First-principles data

Task: estimate the MACE-MPA-0 (machine-learned potential) result for CrMoW [P4/nmm].
Answer: bulk modulus 303 GPa

Task: estimate the HSE result for the (110) face of ZnCu2Au [Pmm2] (slab thickness = 10.8 Å).
Answer: work function 4.8 eV

Q: What does GGA-PBEsol give for the In_Cd defect in CdYbGe [P31m] (1/9 substitution) (remark: doubtful: two programs disagree under PBEsol)?
A: The density of states within about 0.4 eV of the Fermi level is 2.640 states/eV per atom.

Q: What does r²SCAN give for KRbSe5 [Cm]?
A: The hole mass (harmonic mean over directions) is 0.504 m_e.

Task: estimate the r²SCAN+SOC result for the neutral Va_Mo defect (site 2 of 2) in Mo3TiTe8 [P-6m2] (calculated in a cell of 36 atoms).
Answer: density of states within about 0.4 eV of the Fermi level 0.488 states/eV per atom

Task: estimate the HSE result for Zn6S5Se [C222].
Answer: theoretical widest gap near the Fermi level 3.071 eV and theoretical gap between filled and empty levels 3.071 eV

Task: estimate the SG4 result for the Pd_Ag defect in Zn2AgSc [F-43m] (1/8 substitution).
Answer: density of states within about 0.4 eV of the Fermi level 0.444 states/eV per atom

Task: estimate the HSE result for the (110) surface of CaY2Cu [P4/mmm] (9.9 Å film).
Answer: work function 2.9 eV

Task: estimate the PET-OMat-S (machine-learned potential) result for the neutral Se_Ag defect (next to 3 Ag, 3 Se and 1 Te) in Ag2SrSeTe [P3m1] (30-atom supercell, referenced to the pure elements).
Answer: formation energy 1.0 eV

Task: estimate the vdW-DF2 result for the Mg_Al defect (site 2 of 3) in Al6InN7 [Imm2] (8.33% Mg doping) (remark: doubtful: the moment doesn't fit the electron count, so bands are partly filled on this k-mesh).
Answer: net spin moment of the cell 0.897 μB and largest spin moment on one atom 0.147 μB

Q: What does PET-OMat-S (machine-learned potential) give for Al2CuSe4 [I-42m]?
A: The shear modulus (Hill average) is 20.66 GPa, the Young's modulus (Hill average) is 51.61 GPa, the elastic constant C11 is 53.78 GPa, the elastic constant C12 is 32.46 GPa, the elastic constant C13 is 21.53 GPa and the elastic constant C33 is 51.22 GPa.

Task: estimate the GGA-PBEsol result for Ru2NaKO6 [C2/c] (remark: not the ground state).
Answer: elastic Debye temperature 219.8 K

Task: estimate the HSE result for a neutral Ba vacancy in Ba2H3I [P-3m1] (24-atom cell).
Answer: theoretical widest gap near the Fermi level 3.692 eV and theoretical gap between filled and empty levels 3.692 eV

Q: What does r²SCAN+D3(BJ) give for the S_Se defect (site 1 of 5) in ordered MoSe1.25Te0.75 [Cm] (5% S doping)?
A: The lattice constant a is 27.50 Å, the lattice constant b is 3.382 Å, the lattice constant c is 5.854 Å, the mean distance from the doped site to its 3 nearest neighbours is 2.417 Å and the change in volume per atom is -0.386 %.

Task: estimate the HISS result for the (110) face of Mo2W3Nb [Imma] (slab thickness = 4.0 Å).
Answer: work function 4.2 eV

Q: What does GGA-PBEsol give for the neutral F_i defect in Ba2F2BrI [P4mm] (24-atom supercell, referenced to the pure elements)?
A: The formation energy is -1.2 eV.

Q: What does PET-OMAD-S+D3(BJ) (machine-learned potential) give for ScTeI [P3m1]?
A: The volume is 29 Å³/atom.

Q: What does r²SCAN+rVV10 give for the (0001) face of In3Mg2 [R-3m] (slab thickness = 12.2 Å)?
A: The work function is 4.2 eV.

Q: What does r²SCAN give for the (100) face of Zn4Rh2Y [P4_2/mnm] (slab thickness = 3.7 Å)?
A: The density of states within about 0.2 eV of the Fermi level is 0.358 states/eV per atom.

Q: What does GGA-PBEsol give for CaSrNI [P-6m2]?
A: The theoretical widest gap near the Fermi level is 2.113 eV and the theoretical gap between filled and empty levels is 2.113 eV.

Q: What does HSE give for ScRhPtSn [I-4m2] (remark: doubtful: it includes the strain energy of another functional's geometry)?
A: The formation energy is -1.1 eV/atom.

Q: What does r²SCAN+D3(BJ)-ATM give for Al3CuY2 [P6_3/mmc]?
A: The volume is 19 Å³/atom.

Q: What does r²SCAN+D3(BJ)-ATM give for Sn2InPt9 [P4/mmm]?
A: The density of states within about 0.4 eV of the Fermi level is 0.438 states/eV per atom.

Q: What does HSE give for the Te_P defect (9-fold site) in Ni12Ca2P7 [P-6] (1/14 substitution)?
A: The density of states within about 0.4 eV of the Fermi level is 0.359 states/eV per atom.

Q: What does GGA-PBEsol give for the (10-10) face of Ga3PtNb2 [P6_3/mmc] (slab thickness = 13.4 Å)?
A: The work function is 4.1 eV.

Q: What does revPBE0 give for HfBa4O6 [R-3c]?
A: The theoretical widest gap near the Fermi level is 5.351 eV and the theoretical gap between filled and empty levels is 5.351 eV.

Q: What does r²SCAN give for the Cd_Co defect in CoTiSi [P-62m] (1/9 substitution)?
A: The lattice constant a is 6.025 Å, the lattice constant c is 3.717 Å, the mean distance from the doped site to its 12 nearest neighbours is 2.738 Å and the change in volume per atom is 3.243 %.

Q: What does WC give for Po3Se [Im-3m]?
A: The formation energy is 0.0 eV/atom.

Q: What does r²SCAN+SOC give for Co3Mn [R-3m] (remark: doubtful: the result may owe much to the strain of another method's geometry)?
A: The largest spin moment on one atom is 3.196 μB.
In experiments on Co0.75Mn0.25 (alloy, Fm-3m), the ordered moment is 0.6 μB (for Co, average moment).

Task: estimate the GGA-PBEsol result for the (001) face of Al6Ir5 [Immm] (slab thickness = 12.7 Å).
Answer: density of states within about 0.2 eV of the Fermi level 0.308 states/eV per atom

Q: What does GGA-PBEsol give for Na substituting for Mg (site 1 of 2) in Mg2SiO4 [P-3m1] (1 in 12)?
A: The net spin moment of the cell is 0.990 μB and the largest spin moment on one atom is 0.058 μB.

Q: What does PET-OMat-S (machine-learned potential) give for the (010) surface of Cs2Cu2SSe [Amm2] (10.7 Å film)?
A: The surface energy is 0.2 J/m2.